First-principles data

mBEEF run on Rb2RuClBr5 in I4mm (remark: doubtful: the cell isn't fully relaxed) finished: maximum spin magnetic moment on a single atom = 1.592 μ_B
PBEsol run on tetragonal hafnium oxide, +2.4% biaxial strain in the (100) plane finished: average volume per atom = 11.3 Å3/atom; vs measured: unstrained HfO2 (P21/c): volume = 11.53 Å³/atom (diffraction)